DFT results

Crystal; Symmetry; Case; Theory; Result; expt.
paramontroseite O2V; -; (010) in-plane biaxial strain of -1.6%; r2SCAN meta-GGA; volume 10.2 Å3/atom; unstrained O2V (Pnma): volume = 11.21 Å³/atom (diffraction)
monoclinic HNaSe; C2/m, monoclinic; -; rev-vdW-DF2; average electron effective mass 0.33 m0; -